Calculated properties

MnCoPt6Ni (Fmm2)
functional: PBEsol
density of states N(E) averaged over approximately E_F ± 0.2 eV: 1.179 states/eV per atom
DOS spin polarization near E_F: -12.52 %
largest atomic spin magnetic moment: 3.225 μ_B

Cu3Mg4Pt (P4/mmm)
functional: HSE06
remark: without LO-TO splitting
highest Γ-point phonon frequency: 288 cm^-1

Ba2LuO6Ru (Fm-3m), starting from the Fm-3m structure
functional: PBEsol
magnetization M: 0.29 μB/atom

FeMn (Pmma)
functional: BEEF-vdW
remark: doubtful
density of states N(E) averaged over approximately E_F ± 0.2 eV: 1.275 states/eV per atom
average electron speed at the Fermi level: 2.908 10⁵ m/s

Re2Sn3Te10 (P-3m1)
functional: r²SCAN+rVV10
volume: 29.2 Å³ per atom

HHgO (C2/m)
functional: vdW-DF2
remark: without LO-TO splitting
highest Γ-point phonon frequency: 4330 cm^-1

CoNNbO (P4/nmm)
functional: r2SCAN
volume: 9.3 Å³ per atom

Al4As5B (I-4m2)
functional: PET-OMAD-S (machine-learned potential)
min. optical phonon freq. at Γ (imag. as negative): 66.11 cm^-1

CaHgSi2Zn (I-4m2)
functional: mBEEF
enthalpy of formation: -0.14 eV atom⁻¹

Ag2AsF5O (Imm2)
functional: SevenNet-l3i5 (machine-learned potential)
remark: without LO-TO splitting
highest Γ-point phonon frequency: 755 cm^-1

Au3BaGe (I4mm)
functional: optB88-vdW
density of states N(E) averaged over approximately E_F ± 0.2 eV: 0.450 states/eV per atom

CrLuRh6 (P4/mmm)
functional: HSE06
elastic tensor component C33: 355.5 GPa
elastic tensor component C44: 146.9 GPa
isotropic Poisson ratio (VRH): 0.263
longitudinal sound velocity v_l (polycrystalline): 5.740 km s⁻¹
polycrystalline transverse sound velocity: 3.256 km s⁻¹
Debye temperature (elastic): 444.7 K

ordered Ag2CdSi0.5Ge0.5S4 (Pm)
functional: PBEsol
m_e*: 0.15 m₀

H14O5Si6 (C2), under 3 GPa
functional: rVV10
m_e*: 1.03 m₀

BaPb3Pt (I4mm)
functional: r2SCAN
bulk modulus: 55 GPa

Nb8Tl (I4/mmm)
functional: PBEsol
elastic tensor component C33: 258.0 GPa
elastic tensor component C44: 54.61 GPa
isotropic Poisson ratio (VRH): 0.393

CrPdS4 (P2/m)
functional: HSE06
calculated electronic band gap: 0.00 eV

Ti8V (I4/mmm)
functional: PET-OMat-S (machine-learned potential)
min. optical phonon freq. at Γ (imag. as negative): -81.96 cm^-1

CuLa2N3 (Immm)
functional: r2SCAN
longest Cu–X distance (X = first-shell neighbor): 1.984 Å

SnInBiTe4, sheet, +3% uniaxial strain along a shortest lattice vector, other dimensions held
functional: PBEsol
remark: doubtful
valence band maximum below the vacuum level: 5.09 eV

Al2Cu3La (P6/mmm)
functional: r2SCAN
volume: 16.8 Å³ per atom

AsCsNa2 (Fm-3m)
functional: PBEsol
remark: doubtful
isotropic Poisson ratio (VRH): 0.411

ZrRuSi (Pnma)
functional: r2SCAN
volume: 16.1 Å³ per atom
lab value: ZrRuSi (P-62m): volume 15.78 Å³/atom (diffraction)

Co3Cu2In3 (P-62m)
functional: PBEsol
density of states N(E) averaged over approximately E_F ± 0.2 eV: 1.158 states/eV per atom
DOS spin polarization near E_F: -64.87 %
largest atomic spin magnetic moment: 1.039 μ_B